DFT results

Au4HfScSi2 (Amm2, orthorhombic) by DFT-PBEsol => calculated electronic band gap 0.00 eV
Au4Bi4Cu (I-42m, tetragonal), at 4 GPa by DFT-PBEsol => V/N 22.6 Å³/atom
Ti2Rh8Zn3InGa2 (I4/mmm) by WC => electronic DOS in a window of about ±0.4 eV centered on the Fermi energy 0.262 states/eV per atom
AgCdCuGeSe2Te2 (P1, triclinic), +2% uniaxial strain along [010] by DFT-HSE06 => calculated electronic band gap 0.63 eV
Au4GaNi (Cmmm, orthorhombic) by DFT-PBEsol => Debye temperature derived from elastic moduli 175.9 K
Gd2S3-type O3Y2, at 7.5 GPa by DFT-r2SCAN => V/N 12.3 Å³/atom [lab value: O3Y2 (Ia-3) at ambient pressure: volume = 14.89 Å³/atom (diffraction)]
Bi3Li4SbSr4 (I4mm, tetragonal), +1.5% uniaxial strain along [100], other dimensions held by DFT-HSE06 (remark: doubtful) => effective mass of electrons 0.51 m₀
ordered In0.25Ga0.5Al0.25Sb (I-4, tetragonal) by N12-SX => calculated electronic band gap 1.02 eV
Ag2HgS2Se2Sn (Cm, monoclinic) by DFT-r2SCAN => formation enthalpy -0.29 eV/atom
CoCuNi (P3m1, trigonal) by MACE-MPA-0 (machine-learned potential) (remark: without LO-TO splitting) => ω_max(Γ) 245 cm^-1
chalcopyrite As2CdSi (I-42d, tetragonal), -2.25% biaxial strain in the (100) plane, other dimensions held by vdW-DF2 => calculated electronic band gap 0.73 eV [lab value: unstrained As2CdSi (chalcopyrite, I-42d): band gap = 1.6 eV (298 K)]
C3FN (P21/m), at 3 GPa by GLLB-SC => effective mass of electrons 1.39 m₀
F6IrNa2 (P-31m, trigonal), -0.5% biaxial strain in the (0001) plane by r²SCAN+rVV10 => calculated electronic band gap 0.46 eV
CdPb5S3Se3 (P4/mmm, tetragonal) by DFT (LDA) => incompressibility 62 GPa
zinc-blende CdS (F-43m), +1% uniaxial strain along [110] by DFT-r2SCAN => direction-averaged hole mass m_h (harmonic mean) 0.366 m₀, total energy per atom referenced to zero strain 0.378 meV atom⁻¹, longitudinal stress in uniaxial tension (+) or compression (−) 0.479 GPa [lab value: unstrained CdS (wurtzite, P63mc): hole mass = 0.8 m_e]
C3Pb7Si4 (R3m, rhombohedral) by BEEF-vdW => electronic DOS in a window of about ±0.4 eV centered on the Fermi energy 0.315 states/eV per atom
FeO4Pt (Imm2, orthorhombic) by DFT-PBEsol => ρ_calc 8.977 g/cc, average nearest-neighbour interatomic distance 1.876 angstrom, lattice parameter a 6.226 angstrom, b-axis lattice constant 6.226 angstrom, lattice parameter c 6.011 angstrom, average nearest-neighbor distance at the 6-coordinate Pt site 1.965 angstrom
CaSe2Y (P4/mmm, tetragonal) by DFT-HSE06 (remark: doubtful: it includes the strain energy of another functional's geometry) => formation enthalpy -2.07 eV/atom
AuRhTa (I4mm, tetragonal) by DFT-r2SCAN => V/N 16.3 Å³/atom
ordered KSn2Se0.5S3.5 (P1, triclinic), +2% biaxial strain in the (010) plane by DFT-HSE06 => V/N 31.9 Å³/atom
S4Se2Sn2Zr (Cm, monoclinic) by DFT (LDA) (remark: doubtful: it includes the strain energy of another functional's geometry) => formation enthalpy -0.77 eV/atom
VMoCr2C2 (Pm) by DFT-PBEsol => formation enthalpy -0.28 eV/atom
Ir2Mo5Ti (P-4m2, tetragonal), +4.5% uniaxial strain along [100] by DFT-PBEsol => calculated electronic band gap 0.00 eV
Na3SeTaTe3 (R3m, rhombohedral) by DFT-HSE06 => calculated smallest valence-to-conduction band gap at the same k-point 1.428 eV
AsPdSbSrZn (P4/nmm, tetragonal) by MS-B86bl => electronic DOS in a window of about ±0.2 eV centered on the Fermi energy 0.486 states/eV per atom
CN4Ta3W2 (P3m1, trigonal), on the lattice of Ta3Zr2CN4 by DFT-PBEsol => calculated electronic band gap 0.00 eV
Cu3O12W4Y (Im-3, cubic) by rMS-RPBEl (remark: doubtful: it includes the strain energy of another functional's geometry) => formation enthalpy -1.37 eV/atom
C38H22 (P21/c), at 0.5 GPa by HSE06+D3(BJ) (remark: doubtful) => effective mass of electrons 2.87 m₀
Li2WF6 (P312) by PET-MAD-S 1.6 (machine-learned potential) (remark: doubtful: it relaxed to a cell whose proportions differ from the given one's by over 8%) => energy per atom referenced to the P-31m-ordered phase with 67% unlike pairs 48.10 meV atom⁻¹
stibnite (S3Sb2) by rev-vdW-DF2 => effective mass of electrons 0.44 m₀
Cu2C2N2TeSe (P3m1) by SevenNet-l3i5 (machine-learned potential) => second-order elastic constant C44 6.18 GPa, ν (Hill average) 0.385, v_L (polycrystal) 3.650 km s⁻¹, transverse elastic wave velocity in the polycrystal 1.578 km s⁻¹, Debye temperature derived from elastic moduli 191.1 K
AgHgLiS3SnTe (Cm, monoclinic) by PET-OMat-S (machine-learned potential) => Voigt–Reuss–Hill shear modulus 12.35 GPa, modulus of elasticity (Hill average) 32.86 GPa, highest Gamma-point phonon wavenumber of the calculated cell 383.7 cm^-1, relative energy vs. P1 ordering 33.63 meV atom⁻¹, ν (Hill average) 0.331, v_L (polycrystal) 3.098 km s⁻¹